Simulation summary

| compound | space group | system | method | remark | result | experimental value |
|---|---|---|---|---|---|---|
| silicon-I | - | - | PBEsol | - | volume 20.0 Å³ per atom | volume = 20.02 Å³/atom (300 K, diffraction) |
| lead diselenite | P21/c | -0.5% axial strain in the [010] direction | r2SCAN | - | longest distance from Se to its first shell of neighbours 1.855 Å; mean transverse strain 0.106 % | - |
| Ag1 Cu1 Se3 Sn1 | Cm | +1.5% axial strain in the [100] direction | MACE-MPA-0 (machine-learned potential) | - | volume 26.3 Å³ per atom | - |
| N4 Nb1 Ti3 | Pm-3m | - | WC | - | energy of formation -1.96 eV per atom | - |
| Cu1 H6 Zr1 | R-3m | - | BLYP | doubtful: it includes the strain energy of another functional's geometry | energy of formation 0.17 eV per atom | - |
| thallium(I) chloride | F-43m | - | PBE | - | transverse speed of sound in a polycrystal 0.356 km/s; elastic Debye temperature 33.66 K | TlCl (CsCl type, Pm-3m): transverse speed of sound = 1.147 km/s (300 K, Hill average from single-crystal constants, ultrasonic pulse); TlCl (Pm-3m): Debye temperature = 125 K |
| tantalum digermanide | I4/mmm | +1% axial strain in the [100] direction | LDA | - | volume 15.6 Å³ per atom | unstrained TaGe2 (P6222): volume = 15.79 Å³/atom (diffraction) |
| lithium orthovanadate | Pmn21 | +1.5% (001) biaxial strain | PBEsol | - | static permittivity 7.0 | unstrained Li3VO4 (Pmn21): static permittivity = 6.65 (powder, microwave dielectric measurement) |
| H2MnO2 | - | sheet, +2% biaxial strain in its plane | HSE06 | - | ionization potential 3.38 eV | - |
| SnSiGe2 | Pmm2 | - | LDA | - | bulk modulus 68 GPa | - |
| Fe1 K1 S1 Se1 | Cc | +3.6% (001) biaxial strain | MACE-MPA-0 (machine-learned potential) | not the ground state | volume 26.7 Å³ per atom | - |
| Bi1 Sb1 Te3 | - | sheet | HSEsol | doubtful | electron affinity 4.38 eV | - |
| Hg3SSeTe | P3m1 | - | Stillinger-Weber (force field) | - | shear modulus (Hill average) 16.80 GPa; Young's modulus (Hill average) 45.38 GPa; elastic constant C11 72.13 GPa; elastic constant C12 39.01 GPa; elastic constant C13 38.12 GPa; elastic constant C33 82.45 GPa | - |
| Bi2 Cl8 Hg3 S2 | C2/m | -1% (001) biaxial strain | r2SCAN+D3(BJ) | - | longest distance from Bi to its first shell of neighbours 3.072 Å; strain normal to the (001) plane 1.084 % | - |
| ordered In0.5Ga0.5P | P-4m2 | at the lattice parameters of InGaAs2 | LDA | - | bulk modulus 46 GPa | - |
| Cr1 O4 Sn1 | Cmmm | - | PBEsol | - | lattice constant a 6.500 Å; lattice constant b 6.535 Å; lattice constant c 3.055 Å; density 6.005 g/cm³; mean distance to the nearest neighbour 1.934 Å | - |
| FePtNi2 | Pmmm | - | SevenNet-l3i5 (machine-learned potential) | - | shear modulus (Hill average) 61.32 GPa; Young's modulus (Hill average) 166.6 GPa; Poisson's ratio (Hill average) 0.358; longitudinal speed of sound in a polycrystal 4.734 km/s; transverse speed of sound in a polycrystal 2.226 km/s; elastic Debye temperature 322.6 K | - |
| Cd2SSe | P3m1 | -0.5% biaxial strain in the (0001) plane | PBE+D4 | - | hole mass (harmonic mean over directions) 0.253 m_e; energy relative to the unstrained cell 0.339 meV/atom; mean in-plane stress, positive in tension -0.438 GPa | - |
| ordered NiSi0.25Ge0.75 | Pm | - | r2SCAN | - | shortest distance from Ge to its first shell of neighbours 2.319 Å; longest distance from Ge to its first shell of neighbours 2.802 Å | - |
| KLaSn2O6 | Amm2 | -1% biaxial strain in the (010) plane | PBE | - | energy relative to the unstrained cell 2.712 meV/atom; mean in-plane stress, positive in tension -2.934 GPa | - |
| HfTi3O8 | Pm | - | HSEsol | - | calculated band gap 4.51 eV | - |
| Hf1 N3 Ti1 V1 | P3m1 | +1.6% (10-10) biaxial strain | PET-OMat-S (machine-learned potential) | - | volume 10.3 Å³ per atom | - |
| ordered AgTa0.5Nb0.5O3 | R3 | -2% (11-20) biaxial strain | PBE | - | energy relative to the unstrained cell 6.962 meV/atom; mean in-plane stress, positive in tension -4.567 GPa | - |
| Al8 C3 Si3 | Cm | - | MACE-MPA-0 (machine-learned potential) | - | lowest optical phonon at the zone centre (negative if imaginary) 84.19 cm⁻¹ | - |